First-principles data

Task: estimate the r2SCANh, of the electrons alone, at long wavelengths result for Hf4Rb4Ge3O16 (P-4, no. 81).
Answer: linear birefringence 0.012 and refractive index n 1.560

Task: estimate the HSE06, of the electrons alone, at long wavelengths result for Nb3ScO6 (P-62m, no. 189).
Answer: linear birefringence 1.183 and refractive index n 2.950

Task: estimate the HSEsol, of the electrons alone, at long wavelengths result for AuAgBr2 (C2/m, no. 12).
Answer: linear birefringence 0.344 and refractive index n 2.102

Q: What does HSE06+D3, of the electrons alone, at long wavelengths give for Cu2ZnTiTe4 (I-42m)?
A: The linear birefringence is 0.095 and the refractive index n is 3.251.

Q: What does r2SCANh, of the electrons alone, at long wavelengths give for ditantalum pentoxide (C2, no. 5)?
A: The linear birefringence is 0.322 and the refractive index n is 2.263.
Measurements on Ta2O5 (phase not stated) find a refractive index of 2.28 (at 400 nm).

Task: estimate the PBE0, of the electrons alone, at long wavelengths result for TiZrCa2Si2O10 (P-1, no. 2).
Answer: linear birefringence 0.128 and refractive index n 1.868

Q: What does r2SCAN, of the electrons alone, at long wavelengths give for La2SrO4 (I-42d, no. 122)?
A: The linear birefringence is 0.021 and the refractive index n is 2.133.

Task: estimate the HSEsol, of the electrons alone, at long wavelengths result for MgSr2As2 (Cmc2_1, no. 36).
Answer: linear birefringence 0.044 and refractive index n 2.719

Q: What does r2SCAN, of the electrons alone, at long wavelengths give for KNa2PO4 (P21/c)?
A: The linear birefringence is 0.010 and the refractive index n is 1.512.

Q: What does r2SCAN0, of the electrons alone, at long wavelengths give for HgSiO3 (I-4)?
A: The linear birefringence is 0.039 and the refractive index n is 1.527.

Task: estimate the r2SCAN, of the electrons alone, at long wavelengths result for Sc4TiO8 (Cm).
Answer: linear birefringence 0.013 and refractive index n 2.046

Q: What does HSE06, on the structure from r2SCAN+U, of the electrons alone, at long wavelengths give for orthorhombic perovskite sodium trifluoromanganate?
A: The linear birefringence is 0.002 and the refractive index n is 1.453.
When it is measured, the refractive index is 1.425 (powder, at 589 nm, grain immersion in white light).

Task: estimate the r2SCAN, of the electrons alone, at long wavelengths result for BAsO3 (Pna2_1, no. 33).
Answer: linear birefringence 0.173 and refractive index n 1.632

Task: estimate the HSE06, on the structure from r2SCAN+U, of the electrons alone, at long wavelengths result for ScMoB2O6 (R-3, no. 148).
Answer: linear birefringence 0.093 and refractive index n 1.932

Q: What does r2SCAN, of the electrons alone, at long wavelengths give for Zr3GeO8 (I-42m, no. 121)?
A: The linear birefringence is 0.086 and the refractive index n is 2.187.

Task: estimate the r2SCAN, of the electrons alone, at long wavelengths result for V2O5 (C2).
Answer: linear birefringence 0.025 and refractive index n 2.642
Measurements on V2O5 (Pmmn) find a refractive index of 2.42.